Computed values

| Compound | Symmetry | measured | Functional | Result |
|---|---|---|---|---|
| SrSiH | Cmcm | - | r²SCAN | V/N 20 Å^3/atom |
| chalcopyrite AgGaTe2 | - | band gap = 1.32 eV | HSE | theoretical VBM–CBM gap 1.2 eV |
| Ge2P2S6 | C2/m | - | DD-RSH-CAM with spin-orbit coupling | theoretical E_g^dir − E_g (DD-RSH-CAM) 0.50 eV |
| KIn4Cl5 | I-4 | - | r2SCAN+rVV10 | formation energy per atom -1.2 eV per atom |